According to DFT-PBEsol, CoCu$_{3}$In$_{4}$ (P4/mmm) has a formation energy of 0.11 eV/atom.

At the DFT (LDA) level, BaSrCo$_{4}$P$_{8}$ (P4/mmm) ((001) plane strained biaxially by +3%, remaining dimensions unchanged) shows a density of states within about 0.4 eV of the Fermi level of 0.567 states/eV per atom and a mean in-plane stress, positive in tension of 7.523 GPa.

According to DFT (r2SCAN), In$_{5}$GaSb$_{5}$As (P3m1) has a volume of 33.1 Å³/atom.

According to DFT (LDA), gamma-palladium(II) chloride has a shear modulus (Hill average) of 15.24 GPa, a Young's modulus (Hill average) of 40.14 GPa and a Poisson's ratio (Hill average) of 0.317.

At the DFT (r2SCAN) level, a 2D sheet of WCrO$_{6}$ (lattice fixed to that of WMoO$_{6}$) (remark: doubtful) shows an ionization potential of 9.30 eV.

At the r2SCAN+rVV10 level, ZrCo$_{5}$Al$_{2}$ (R$\bar{3}$m) (remark: doubtful: it includes the strain energy of another functional's geometry) shows a formation energy of -0.21 eV/atom.

At the DFT (r2SCAN) level, InAlPAs (Cm) shows a lattice constant a of 13.55 Å, a lattice constant b of 4.087 Å, a lattice constant c of 7.083 Å, a density of 4.259 g/cm³, a mean distance to the nearest neighbour of 2.437 Å and a β of the conventional cell of 99.98 °.

According to SCAN0, zincblende Si$_{0.5}$Sn$_{0.5}$ ((111) in-plane biaxial strain of +0.75%) has a volume of 26.9 Å³/atom.

At the hybrid DFT (HSE06) level, Rb$_{2}$AgTlF$_{6}$ (C2/m) (+1% uniaxial strain parallel to [100]) shows a theoretical band gap of 2.67 eV.

According to DFT-PBEsol, Ca$_{2}$CrAs$_{3}$ (P$\bar{1}$) has a formation energy of -0.69 eV/atom.

According to optB86b-vdW, SbNS$_{2}$Cl$_{6}$ (Immm) (P = 8 GPa) has a theoretical smallest direct gap of 1.024 eV.

At the DFT (r2SCAN) level, Sr$_{2}$Pb$_{2}$SiGe (Imma) (remark: doubtful: it includes the strain energy of another functional's geometry) shows a formation energy of -0.19 eV/atom.

At the MACE-MPA-0+D3(BJ) (machine-learned potential) level, C$_{5}$H$_{3}$Cl$_{2}$HgI$_{2}$As (C2/c) shows a bulk modulus of 11 GPa.

According to PET-MAD-S 1.6 (machine-learned potential), brannerite-type ZnV2O6 (C2/m) (-3% biaxial strain in the (010) plane) has a volume of 10.6 Å³/atom. Experiment gives unstrained ZnV2O6 (C2) a volume of 11.07 Å³/atom (diffraction).

At the DFT (r2SCAN) level, Si$_{6}$C$_{5}$Sn (P3m1) (P = 1.5 GPa) shows a density of states within about 0.4 eV of the Fermi level of 0.224 states/eV per atom.

At the PET-OMat-S+D3(BJ) (machine-learned potential) level, C$_{10}$H$_{20}$MgO$_{12}$ (P$\bar{1}$) (P = 0.5 GPa) shows a volume of 8.4 Å³/atom. Experiment gives C10H20MgO12 (P-1) at ambient pressure a volume of 8.84 Å³/atom (296 K, diffraction).

According to vdW-DF2, PAt$_{3}$ (R$\bar{3}$) (remark: doubtful: it relaxed to a cell whose proportions differ from the given one's by over 8%) has a bulk modulus of 8 GPa.

At the SevenNet-l3i5 (machine-learned potential) level, TiNiFe$_{2}$Ir$_{2}$Al$_{2}$ (P$\bar{4}$m2) (remark: not the ground state) shows a shear modulus (Hill average) of 80.05 GPa, a Young's modulus (Hill average) of 215.1 GPa, an elastic constant C11 of 364.0 GPa, an elastic constant C12 of 128.3 GPa, an elastic constant C13 of 195.4 GPa and an elastic constant C33 of 295.6 GPa.

At the RPA@r2SCAN level, KBiSTe (R3m) (remark: doubtful: it includes the strain energy of another functional's geometry) shows a formation energy of -0.82 eV/atom.

According to r2SCAN+D3(BJ), Hf$_{2}$Zr$_{2}$S$_{7}$Se (P3m1) (+2% axial strain along [0001] at fixed cross-section) has an electron effective mass of 0.69 m_e.

According to DFT (r2SCAN), Ni2AgCu5 (C2/m) (+1% biaxial strain in the (010) plane) has a density of states within about 0.2 eV of the Fermi level of 0.470 states/eV per atom, a spin polarisation near the Fermi level of -25.52 % and a largest spin moment on one atom of 0.450 μB.

At the rev-vdW-DF2 level, GeSb$_{6}$S$_{10}$ (R$\bar{3}$m) ((0001) in-plane biaxial strain of -1.5%) shows an energy relative to the unstrained cell of 3.808 meV/atom and a mean in-plane stress, positive in tension of -1.689 GPa.

At the hybrid DFT (HSE06) level, Nb$_{2}$V$_{3}$Mo (R$\bar{3}$m) shows a theoretical band gap of 0.00 eV.

According to hybrid DFT (HSE06), W5Al (C2/m) has a density of states within about 0.2 eV of the Fermi level of 0.413 states/eV per atom, a shear modulus (Hill average) of 139.1 GPa, a Young's modulus (Hill average) of 357.2 GPa, a Poisson's ratio (Hill average) of 0.284, a longitudinal speed of sound in a polycrystal of 5.250 km/s and a transverse speed of sound in a polycrystal of 2.882 km/s.

According to HSE06@PBE, a sheet of Sn3S4Se2 has an ionization potential of 6.70 eV.

At the PET-OMAD-S (machine-learned potential) level, In$_{4}$GaScP$_{6}$ (Pmm2) shows a volume of 24.5 Å³/atom.

At the PET-MAD-S 1.6 (machine-learned potential) level, Pd$_{2}$AuMg (P4$_{2}$/mmc) (+1% uniaxial strain parallel to [110]) shows a volume of 16.1 Å³/atom.

At the DFT-PBEsol level, SrNi$_{2}$Sn$_{2}$ (I4/mmm) shows a formation energy of -0.42 eV/atom.

At the DFT-PBEsol level, yttrium orthoferrite (Imma) (remark: doubtful) shows an energy relative to the R-3c structure of 0.15 meV/atom.

According to CHGNet 0.3.0 (machine-learned potential), Co2Ni9As (P4/mmm) has a volume of 11.0 Å³/atom.

According to DFT (LDA), Ba$_{2}$Au$_{6}$SiGe (P4mm) has a theoretical band gap of 0.00 eV.

According to DFT-PBEsol, Zn4P2BrCl (I-4) has a volume of 22.2 Å³/atom.